Simulation summary

trigonal As5P3 in P3m1, no. 156, +1% uniaxial deformation along [11-20]; HSE06+D3(BJ); volume: 21 Å3/atom
orthorhombic O8Si3W in Immm, no. 71; DFT (PBEsol); volume: 9 Å3/atom
rhombohedral Al2AsGa2P3 in R3m, no. 160; rev-vdW-DF2; volume: 22 Å3/atom
monoclinic calcium selenide CaSe2 in C2/m, no. 12; SCAN+rVV10; volume: 29 Å3/atom
orthorhombic CsFH2Na2 in Immm, no. 71; SevenNet-0 (machine-learned potential) (remark: doubtful: it relaxed to a cell whose proportions differ from the given one's by over 8%); volume: 19 Å3/atom
La6As2SbBi3 in C2/m, at 6 GPa; DFT (PBEsol); volume: 30 Å3/atom
tetragonal Ta-Co compound TaCo3 in I4/mmm, no. 139; r2SCAN meta-GGA; volume: 12 Å3/atom [observed: TaCo3 (Pm-3m): volume = 12.36 Å³/atom (diffraction)]
hexagonal Zr-Pt-Ni-Ga compound Zr3Pt2NiGa3 in P-62m, no. 189; PET-OMat-S (machine-learned potential); volume: 17 Å3/atom